Ti2Ta2N3 (space group I4/mmm)
functional: LDA
density of states within about 0.2 eV of the Fermi level: 0.513 states/eV per atom

Ti3Ni3Ge2Si (space group Imm2), on the lattice of Ti3Pt3Ge2Si
functional: r²SCAN
mean distance to the nearest neighbour: 2.527 Å
mean distance from the Ni site to its 8 nearest neighbours: 2.565 Å

Ti3MoN4 (space group R-3m), +3% (0001) biaxial strain
functional: GGA-PBEsol
volume: 9.7 Å³ per atom

In2AlPAs2 (space group P-3m1)
functional: HSE
density of states within about 0.2 eV of the Fermi level: 0.348 states/eV per atom

GaAl4As5 (space group I-4m2), +2% uniaxial strain along [110], other dimensions held
functional: PET-OMAD-S (machine-learned potential)
energy relative to the unstrained cell: 2.836 meV/atom
uniaxial stress, positive in tension: 1.965 GPa

TiMnIrGe (space group F-43m)
functional: MACE-MPA-0+D3(BJ) (machine-learned potential)
volume: 13.4 Å³ per atom

Hf2ZrVMn2Si4 (space group Cm)
functional: HSE
theoretical band gap: 0.00 eV

ordered AlAs0.4Sb0.6 (space group R3m)
functional: PET-MAD-S 1.6 (machine-learned potential)
bulk modulus: 56 GPa

WPd4 (space group I4/m)
functional: r²SCAN
density: 13.68 g/cm³
mean distance to the nearest neighbour: 2.713 Å
lattice constant a: 6.215 Å
lattice constant c: 3.832 Å
mean distance from the Pd site to its 12 nearest neighbours: 2.760 Å

NdNi4Cu (space group Cmmm)
functional: GGA-PBEsol
magnetic moment: 0.41 μB per atom

Cd3Be2STe4 (space group Cm)
functional: PBEsol+D3(BJ)
electron effective mass: 0.13 electron masses

C12H14N4O6Zn (space group P-1), under 1 GPa pressure
functional: DSH
theoretical smallest direct gap: 6.057 eV

carbonyl sulphide (space group R3m), under 1 GPa pressure
functional: HSEsol
theoretical band gap: 5.88 eV

VCo3 (space group I4/mmm)
functional: r²SCAN
remark: doubtful: it includes the strain energy of another functional's geometry
formation energy: -0.04 eV per atom

bismuth(III) bromide (space group P2_1/c), -0.5% axial strain in the [010] direction
functional: vdW-DF2
volume: 36.7 Å³ per atom
lab value: unstrained BiBr3 (C2/m): volume 36.37 Å³/atom (diffraction)

HfPd5Al4 (space group P4/mmm)
functional: PET-OMat-S (machine-learned potential)
bulk modulus: 146 GPa

CdGaSbS (space group R3m)
functional: HLE16
theoretical smallest direct gap: 0.826 eV

HfTi2Fe3Ir3Ga3 (space group Imm2)
functional: HISS
theoretical band gap: 1.79 eV

YCo2As2 (space group I4/mmm)
functional: GGA-PBEsol
formation energy: -0.78 eV per atom

antimony sesquioxide (space group P6_3mc), under 12 GPa pressure
functional: r²SCAN
hole mass (harmonic mean over directions): 0.821 m_e

Ni2RhAl4 (space group R-3m), same cell size and shape as Ir2RhAl4
functional: HSE
density of states within about 0.2 eV of the Fermi level: 0.194 states/eV per atom

PbSnSe3 (space group P4/mbm)
functional: r²SCAN
volume: 27.7 Å³ per atom

In3Te4 (space group R-3m), -3% axial strain in the [0001] direction
functional: TM
theoretical band gap: 0.00 eV

PtNiCu3Al5 (space group P4mm)
functional: r²SCAN
remark: doubtful
shear modulus (Hill average): 59.29 GPa
Young's modulus (Hill average): 157.7 GPa
elastic constant C33: 189.9 GPa
Poisson's ratio (Hill average): 0.330
longitudinal speed of sound in a polycrystal: 5.608 km/s
transverse speed of sound in a polycrystal: 2.826 km/s

Ta2HfS2Se4 (space group P3m1)
functional: r²SCAN+D3(BJ)
theoretical band gap: 0.00 eV

Sb2SO6 (space group Ccce), on the lattice of Sb2SeO6
functional: GGA-PBEsol
remark: doubtful
hole mass (harmonic mean over directions): 1.553 m_e

Zn2Ge3O8 (space group C2/m)
functional: MACE-MPA-0 (machine-learned potential)
formation energy: -1.72 eV per atom

neptunium monobismuthide (space group Fm-3m)
functional: MS-PBEl
magnetic moment: 1.99 μB per atom

Ti2Ge (space group I4/mcm)
functional: HSE
volume: 16.0 Å³ per atom

Ca3ZrTiRuO9 (space group Amm2)
functional: HSE
density of states within about 0.4 eV of the Fermi level: 0.052 states/eV per atom
spin polarisation near the Fermi level: -100 %
largest spin moment on one atom: 1.287 μB

Ga3Se2S (space group P3m1)
functional: PBEsol+D3(BJ)
hole mass (harmonic mean over directions): 0.226 m_e

Nb3GaC2 (space group P6_3/mmc)
functional: GGA-PBEsol
remark: without LO-TO splitting
highest zone-center phonon: 655 cm⁻¹